Calculated properties

According to AM05, L10 CoPt (P4/mmm) has a magnetic moment of 1.10 μ_B/atom. Experimentally, CoPt (P4/mmm) has a net moment of 1.2 μB/atom. At the r2SCAN level, cubic tungsten(VI) oxide (remark: doubtful: it includes the strain energy of another functional's geometry) shows a heat of formation of -2.22 eV atom⁻¹. Measurements on it find a formation enthalpy of -2.18 eV/atom (ReO3 type). At the PBEsol level, SnNiCu2 (No. 59) (+3% isotropic strain within the (001) plane) shows an atomic volume of 13.6 A^3/atom. In the lab, unstrained SnNiCu2 (Fm-3m) shows a volume of 13.26 Å³/atom (diffraction). At the PBEsol level, CSi5 (P3m1) shows an elastic stiffness coefficient c33 of 266.4 GPa and an elastic stiffness coefficient c44 of 55.30 GPa. According to MS2, SiGe (I-4m2) has a mean density of states in a window of roughly ±0.2 eV centred on E_F of 0.349 states/eV per atom and an average v_F of 13.54 10⁵ m/s. At the HSE06@PBE level, NbLi3S4 (No. 215) (+2.25% (001) biaxial strain, out-of-plane dimension fixed) shows a calculated band-gap energy of 4.07 eV. At the PBEsol level, CuNa3O3 (No. 136) (-0.75% isotropic strain within the (110) plane) shows an E(ε) − E(0) of 0.762 meV per atom and an average in-plane stress (σ_xx + σ_yy)/2 (tensile > 0) of -1.023 GPa. According to PBE, HfZr3S8 (P1) (-2.4% uniaxial strain along [100]) has a lattice parameter a of 6.025 Å, a b lattice parameter of 6.436 Å, a unit cell dimension c of 6.411 Å, a density ρ of 4.790 g/cc, a mean distance to the closest neighbouring atom of 2.546 Å and a minimum first-shell coordination distance d_min of Zr of 2.500 Å. At the LDA level, PtCo2Si6 (No. 71) (-2.25% isotropic strain within the (100) plane) shows an atomic volume of 13.1 A^3/atom. According to HSE06@PBE, HfSi2O6 (C2) has a calculated lowest direct bandgap of 6.976 eV. At the PBE level, ZrNbO4 (No. 123) (uniaxial strain ∥ [110]: +1.2%) shows an atomic volume of 10.9 A^3/atom. According to r2SCAN, GeC (P63/mmc) (started as P63/mmc) has a calculated lowest direct bandgap of 1.577 eV. According to mBJ, ZnCdMg2O4 (No. 99) has a calculated lowest direct bandgap of 4.059 eV. According to PBE, Nd3CoAlS7 (P63) has a lattice parameter a of 9.822 Å and a unit cell dimension c of 6.228 Å. According to LDA, CuTi (No. 129) (-4.5% (001) biaxial strain, out-of-plane dimension fixed) (remark: without LO-TO splitting) has a highest Γ-point phonon frequency of 355 cm⁻¹. According to PBE+D3(BJ), SbNbTe4 (P-6m2) has a mean density of states in a window of roughly ±0.2 eV centred on E_F of 0.886 states/eV per atom.